Calculated properties

With DFT-r2SCAN, we obtain for ZnPt$_3$O$_4$ [P2/m, monoclinic] an electrical resistivity due to phonon scattering at 300 K in the direction of highest conductivity, calculated with r²SCAN of 5.64 μΩ·cm, a r2SCAN electrical resistivity anisotropy ratio (max/min) of 11.43, an electrical resistivity due to phonon scattering at 77 K, calculated with Ziman's formula and the r2SCAN functional of 1.67 μΩ·cm, a temperature coefficient of the phonon-limited resistivity at 300 K in r2SCAN of 0.367 % per K, a r2SCAN Drude scattering time τ at 300 K of 31.8 fs and an unscreened plasma frequency ω$_p$ from the r²SCAN functional of 4.31 eV.
With DFT-r2SCAN, we obtain for Zr$_2$BeB$_3$ [P6/mmm, hexagonal] an electrical resistivity due to phonon scattering at 300 K in the direction of highest conductivity, calculated with r²SCAN of 10.20 μΩ·cm, a r2SCAN electrical resistivity anisotropy ratio (max/min) of 1.46, an electrical resistivity due to phonon scattering at 77 K, calculated with Ziman's formula and the r2SCAN functional of 0.67 μΩ·cm, a phonon-limited temperature coefficient of resistivity α (300 K) of 0.495 % per K, a r2SCAN Drude scattering time τ at 300 K of 18.5 fs and an unscreened plasma frequency ω$_p$ from the r²SCAN functional of 4.81 eV.
Calculations on LaNb$_2$B$_6$ [Immm, orthorhombic] with DFT-r2SCAN yield an electrical resistivity due to phonon scattering at 300 K in the direction of highest conductivity, calculated with r²SCAN of 20.29 μΩ·cm, a r2SCAN electrical resistivity anisotropy ratio (max/min) of 1.59, a Ziman resistivity ρ$_e$-ph at T = 77 K of 1.96 μΩ·cm, a temperature coefficient of the phonon-limited resistivity at 300 K in r2SCAN of 0.466 % per K, a r2SCAN Drude scattering time τ at 300 K of 9.7 fs and an unscreened plasma frequency ω$_p$ from the r²SCAN functional of 4.55 eV.
With DFT-r2SCAN, we obtain for Ti$_8$C$_4$N$_3$ [C2/m, monoclinic] an electrical resistivity due to phonon scattering at 300 K in the direction of highest conductivity, calculated with r²SCAN of 22.77 μΩ·cm.
With DFT-r2SCAN, we obtain for Tc$_3$N [P$\bar{6}$m2, hexagonal] an electrical resistivity due to phonon scattering at 300 K in the direction of highest conductivity, calculated with r²SCAN of 12.82 μΩ·cm, a r2SCAN electrical resistivity anisotropy ratio (max/min) of 1.52, an electrical resistivity due to phonon scattering at 77 K, calculated with Ziman's formula and the r2SCAN functional of 1.42 μΩ·cm, a temperature coefficient of the phonon-limited resistivity at 300 K in r2SCAN of 0.415 % per K, a r2SCAN Drude scattering time τ at 300 K of 8.6 fs and an unscreened plasma frequency ω$_p$ from the r²SCAN functional of 5.84 eV.
Calculations on CaCu4Au [P-6m2] with DFT-r2SCAN yield an electrical resistivity due to phonon scattering at 300 K in the direction of highest conductivity, calculated with r²SCAN of 5.01 μΩ·cm, a r2SCAN electrical resistivity anisotropy ratio (max/min) of 1.97, an electrical resistivity due to phonon scattering at 77 K, calculated with Ziman's formula and the r2SCAN functional of 1.38 μΩ·cm, a temperature coefficient of the phonon-limited resistivity at 300 K in r2SCAN of 0.352 % per K, a r2SCAN Drude scattering time τ at 300 K of 17.5 fs and an unscreened plasma frequency ω$_p$ from the r²SCAN functional of 6.13 eV.
With DFT-r2SCAN, we obtain for MgHf$_3$N$_4$ [Pm$\bar{3}$m, cubic] an electrical resistivity due to phonon scattering at 300 K in the direction of highest conductivity, calculated with r²SCAN of 16.17 μΩ·cm, a r2SCAN electrical resistivity anisotropy ratio (max/min) of 1.00, an electrical resistivity due to phonon scattering at 77 K, calculated with Ziman's formula and the r2SCAN functional of 1.96 μΩ·cm, a temperature coefficient of the phonon-limited resistivity at 300 K in r2SCAN of 0.425 % per K, a r2SCAN Drude scattering time τ at 300 K of 6.7 fs and an unscreened plasma frequency ω$_p$ from the r²SCAN functional of 6.70 eV.
Calculations on Ti$_8$C$_7$ [Fm$\bar{3}$m, cubic] with DFT-r2SCAN yield an electrical resistivity due to phonon scattering at 300 K in the direction of highest conductivity, calculated with r²SCAN of 26.97 μΩ·cm, a r2SCAN electrical resistivity anisotropy ratio (max/min) of 1.00, a Ziman resistivity ρ$_e$-ph at T = 77 K of 0.89 μΩ·cm, a temperature coefficient of the phonon-limited resistivity at 300 K in r2SCAN of 0.550 % per K, a r2SCAN Drude scattering time τ at 300 K of 49.4 fs and an unscreened plasma frequency ω$_p$ from the r²SCAN functional of 1.92 eV.
Calculations on vanadium diboride [I4$_1$/amd, tetragonal] with DFT-r2SCAN yield an electrical resistivity due to phonon scattering at 300 K in the direction of highest conductivity, calculated with r²SCAN of 12.35 μΩ·cm, a r2SCAN electrical resistivity anisotropy ratio (max/min) of 1.02, an electrical resistivity due to phonon scattering at 77 K, calculated with Ziman's formula and the r2SCAN functional of 0.59 μΩ·cm, a phonon-limited temperature coefficient of resistivity α (300 K) of 0.469 % per K, a r2SCAN Drude scattering time τ at 300 K of 11.1 fs and an unscreened plasma frequency ω$_p$ from the r²SCAN functional of 5.94 eV.
Calculations on YMgZn$_2$ [Fm$\bar{3}$m, cubic] with DFT-r2SCAN yield an electrical resistivity due to phonon scattering at 300 K in the direction of highest conductivity, calculated with r²SCAN of 11.37 μΩ·cm, a r2SCAN electrical resistivity anisotropy ratio (max/min) of 1.00, an electrical resistivity due to phonon scattering at 77 K, calculated with Ziman's formula and the r2SCAN functional of 2.02 μΩ·cm, a temperature coefficient of the phonon-limited resistivity at 300 K in r2SCAN of 0.355 % per K, a Drude relaxation time at 300 K of 13.5 fs and an unscreened plasma frequency ω$_p$ from the r²SCAN functional of 5.65 eV.
With DFT-r2SCAN, we obtain for Ti$_2$NbWC$_4$ [P2/m, monoclinic] an electrical resistivity due to phonon scattering at 300 K in the direction of highest conductivity, calculated with r²SCAN of 29.71 μΩ·cm, a r2SCAN electrical resistivity anisotropy ratio (max/min) of 1.29, an electrical resistivity due to phonon scattering at 77 K, calculated with Ziman's formula and the r2SCAN functional of 4.61 μΩ·cm, a temperature coefficient of the phonon-limited resistivity at 300 K in r2SCAN of 0.415 % per K, a r2SCAN Drude scattering time τ at 300 K of 4.8 fs and an unscreened plasma frequency ω$_p$ from the r²SCAN functional of 5.42 eV.
With DFT-r2SCAN, we obtain for Zr$_2$Nb$_2$Zn [I4/mmm, tetragonal] an electrical resistivity due to phonon scattering at 300 K in the direction of highest conductivity, calculated with r²SCAN of 36.54 μΩ·cm, a r2SCAN electrical resistivity anisotropy ratio (max/min) of 2.71, an electrical resistivity due to phonon scattering at 77 K, calculated with Ziman's formula and the r2SCAN functional of 7.72 μΩ·cm, a temperature coefficient of the phonon-limited resistivity at 300 K in r2SCAN of 0.357 % per K, a r2SCAN Drude scattering time τ at 300 K of 4.6 fs and an unscreened plasma frequency ω$_p$ from the r²SCAN functional of 4.78 eV.
With DFT-r2SCAN, we obtain for Au$_4$Be$_3$ [I4/mmm, tetragonal] an electrical resistivity due to phonon scattering at 300 K in the direction of highest conductivity, calculated with r²SCAN of 10.21 μΩ·cm, a r2SCAN electrical resistivity anisotropy ratio (max/min) of 1.19, an electrical resistivity due to phonon scattering at 77 K, calculated with Ziman's formula and the r2SCAN functional of 2.02 μΩ·cm, a temperature coefficient of the phonon-limited resistivity at 300 K in r2SCAN of 0.364 % per K, a r2SCAN Drude scattering time τ at 300 K of 6.5 fs and an unscreened plasma frequency ω$_p$ from the r²SCAN functional of 8.35 eV.
Calculations on TiTa3C2N2 [R-3m] with DFT-r2SCAN yield an electrical resistivity due to phonon scattering at 300 K in the direction of highest conductivity, calculated with r²SCAN of 36.08 μΩ·cm, a r2SCAN electrical resistivity anisotropy ratio (max/min) of 1.09, an electrical resistivity due to phonon scattering at 77 K, calculated with Ziman's formula and the r2SCAN functional of 6.67 μΩ·cm, a temperature coefficient of the phonon-limited resistivity at 300 K in r2SCAN of 0.371 % per K, a r2SCAN Drude scattering time τ at 300 K of 2.1 fs and an unscreened plasma frequency ω$_p$ from the r²SCAN functional of 7.81 eV.
With DFT-r2SCAN, we obtain for DyCu2Ga3 [P6/mmm] an electrical resistivity due to phonon scattering at 300 K in the direction of highest conductivity, calculated with r²SCAN of 16.29 μΩ·cm, a r2SCAN electrical resistivity anisotropy ratio (max/min) of 1.09, a Ziman resistivity ρ$_e$-ph at T = 77 K of 3.40 μΩ·cm, a temperature coefficient of the phonon-limited resistivity at 300 K in r2SCAN of 0.348 % per K, a r2SCAN Drude scattering time τ at 300 K of 10.7 fs and an unscreened plasma frequency ω$_p$ from the r²SCAN functional of 5.14 eV.
Calculations on Nb2V3Si [P63/mmc] with DFT-r2SCAN yield an electrical resistivity due to phonon scattering at 300 K in the direction of highest conductivity, calculated with r²SCAN of 39.52 μΩ·cm, a r2SCAN electrical resistivity anisotropy ratio (max/min) of 1.96, an electrical resistivity due to phonon scattering at 77 K, calculated with Ziman's formula and the r2SCAN functional of 7.69 μΩ·cm, a temperature coefficient of the phonon-limited resistivity at 300 K in r2SCAN of 0.375 % per K, a r2SCAN Drude scattering time τ at 300 K of 6.5 fs and an unscreened plasma frequency ω$_p$ from the r²SCAN functional of 3.58 eV.
With DFT-r2SCAN, we obtain for Ag$_3$Au$_3$In [Cm, monoclinic] an electrical resistivity due to phonon scattering at 300 K in the direction of highest conductivity, calculated with r²SCAN of 5.37 μΩ·cm, a r2SCAN electrical resistivity anisotropy ratio (max/min) of 1.36, an electrical resistivity due to phonon scattering at 77 K, calculated with Ziman's formula and the r2SCAN functional of 1.37 μΩ·cm, a temperature coefficient of the phonon-limited resistivity at 300 K in r2SCAN of 0.341 % per K, a r2SCAN Drude scattering time τ at 300 K of 13.9 fs and an unscreened plasma frequency ω$_p$ from the r²SCAN functional of 7.55 eV.
With DFT-r2SCAN, we obtain for B31 nickel monosilicide an electrical resistivity due to phonon scattering at 300 K in the direction of highest conductivity, calculated with r²SCAN of 8.89 μΩ·cm, a r2SCAN electrical resistivity anisotropy ratio (max/min) of 1.08, an electrical resistivity due to phonon scattering at 77 K, calculated with Ziman's formula and the r2SCAN functional of 1.02 μΩ·cm, a temperature coefficient of the phonon-limited resistivity at 300 K in r2SCAN of 0.392 % per K, a r2SCAN Drude scattering time τ at 300 K of 18.0 fs and an unscreened plasma frequency ω$_p$ from the r²SCAN functional of 5.41 eV. As measured, NiSi (Pnma) has a plasma energy of 3.8 eV (Drude fit to optical constants).
Calculations on Tl$_3$GeO$_6$ [Cmc2$_1$, orthorhombic] with DFT-r2SCAN yield an electrical resistivity due to phonon scattering at 300 K in the direction of highest conductivity, calculated with r²SCAN of 48.54 μΩ·cm, a r2SCAN electrical resistivity anisotropy ratio (max/min) of 1.93, an electrical resistivity due to phonon scattering at 77 K, calculated with Ziman's formula and the r2SCAN functional of 8.42 μΩ·cm, a temperature coefficient of the phonon-limited resistivity at 300 K in r2SCAN of 0.406 % per K, a r2SCAN Drude scattering time τ at 300 K of 11.2 fs and an unscreened plasma frequency ω$_p$ from the r²SCAN functional of 2.49 eV.
With DFT-r2SCAN, we obtain for V$_2$Be$_3$Si [R$\bar{3}$m, rhombohedral] an electrical resistivity due to phonon scattering at 300 K in the direction of highest conductivity, calculated with r²SCAN of 11.69 μΩ·cm, a r2SCAN electrical resistivity anisotropy ratio (max/min) of 1.15, an electrical resistivity due to phonon scattering at 77 K, calculated with Ziman's formula and the r2SCAN functional of 0.56 μΩ·cm, a phonon-limited temperature coefficient of resistivity α (300 K) of 0.470 % per K, a r2SCAN Drude scattering time τ at 300 K of 87.2 fs and an unscreened plasma frequency ω$_p$ from the r²SCAN functional of 2.09 eV.
Calculations on TiVPt$_4$ [Pmmm, orthorhombic] with DFT-r2SCAN yield an electrical resistivity due to phonon scattering at 300 K in the direction of highest conductivity, calculated with r²SCAN of 10.41 μΩ·cm, a r2SCAN electrical resistivity anisotropy ratio (max/min) of 5.44, an electrical resistivity due to phonon scattering at 77 K, calculated with Ziman's formula and the r2SCAN functional of 2.96 μΩ·cm, a temperature coefficient of the phonon-limited resistivity at 300 K in r2SCAN of 0.362 % per K, a r2SCAN Drude scattering time τ at 300 K of 9.8 fs and an unscreened plasma frequency ω$_p$ from the r²SCAN functional of 5.18 eV.
With DFT-r2SCAN, we obtain for Ni$_3$Be$_2$Si$_4$ [Imm2, orthorhombic] an electrical resistivity due to phonon scattering at 300 K in the direction of highest conductivity, calculated with r²SCAN of 12.22 μΩ·cm, a r2SCAN electrical resistivity anisotropy ratio (max/min) of 1.47, an electrical resistivity due to phonon scattering at 77 K, calculated with Ziman's formula and the r2SCAN functional of 1.72 μΩ·cm, a temperature coefficient of the phonon-limited resistivity at 300 K in r2SCAN of 0.400 % per K, a r2SCAN Drude scattering time τ at 300 K of 7.0 fs and an unscreened plasma frequency ω$_p$ from the r²SCAN functional of 6.92 eV.
Calculations on V$_3$MoN$_4$ [P$\bar{6}$m2, hexagonal] with DFT-r2SCAN yield an electrical resistivity due to phonon scattering at 300 K in the direction of highest conductivity, calculated with r²SCAN of 8.74 μΩ·cm, a r2SCAN electrical resistivity anisotropy ratio (max/min) of 1.37, a Ziman resistivity ρ$_e$-ph at T = 77 K of 0.28 μΩ·cm, a temperature coefficient of the phonon-limited resistivity at 300 K in r2SCAN of 0.518 % per K, a r2SCAN Drude scattering time τ at 300 K of 37.1 fs and an unscreened plasma frequency ω$_p$ from the r²SCAN functional of 3.51 eV.
Calculations on Cu$_3$InS$_4$ [I$\bar{4}$2m, tetragonal] with DFT-r2SCAN yield an electrical resistivity due to phonon scattering at 300 K in the direction of highest conductivity, calculated with r²SCAN of 24.79 μΩ·cm, a r2SCAN electrical resistivity anisotropy ratio (max/min) of 1.26, an electrical resistivity due to phonon scattering at 77 K, calculated with Ziman's formula and the r2SCAN functional of 4.39 μΩ·cm, a temperature coefficient of the phonon-limited resistivity at 300 K in r2SCAN of 0.376 % per K, a r2SCAN Drude scattering time τ at 300 K of 13.1 fs and an unscreened plasma frequency ω$_p$ from the r²SCAN functional of 3.60 eV.